{"formula": "hexagonal close-packed Lu", "xc": "WC", "density of states within about 0.2 eV of the Fermi level [states/eV per atom]": 1.728, "mean Fermi velocity [10⁵ m/s]": 2.907}
{"formula": "Fe3Co3Pd4", "sg": "P3m1", "xc": "vdW-DF2", "density of states within about 0.2 eV of the Fermi level [states/eV per atom]": 1.063, "spin polarisation near the Fermi level [%]": -54.08, "largest spin moment on one atom [μB]": 2.722}
{"formula": "Sr2Ni3ZnGe4", "sg": "P-4m2", "xc": "GGA-PBEsol", "density of states within about 0.2 eV of the Fermi level [states/eV per atom]": 0.481}
{"formula": "Nb2Ta5", "sg": "R-3m", "case": "on the lattice of Nb2W5", "xc": "r²SCAN", "density of states within about 0.2 eV of the Fermi level [states/eV per atom]": 1.171}
{"formula": "L10 FePt", "sg": "P4/mmm", "xc": "DFT-LDA", "density of states within about 0.2 eV of the Fermi level [states/eV per atom]": 0.730, "mean Fermi velocity [10⁵ m/s]": 4.595, "spin polarisation near the Fermi level [%]": -14.91, "largest spin moment on one atom [μB]": 2.666, "experiment": "ordered moment 2.8 μB (for Fe, by neutron diffraction, on a bulk sample)"}
{"formula": "La2Ni2SnSiAs2", "sg": "P4mm", "case": "+1% biaxial strain in the (001) plane", "xc": "HISS+SOC", "density of states within about 0.2 eV of the Fermi level [states/eV per atom]": 0.436}
{"formula": "HfMgTi2Sb2", "sg": "I4mm", "xc": "DFT-LDA", "remark": "doubtful: the average over energy may be far from the value at the Fermi level itself, and can even change the other way", "density of states within about 0.2 eV of the Fermi level [states/eV per atom]": 0.921}
{"formula": "HfZr4N5", "sg": "I4/mmm", "case": "-2.4% biaxial strain in the (001) plane", "xc": "EV93", "density of states within about 0.2 eV of the Fermi level [states/eV per atom]": 0.306}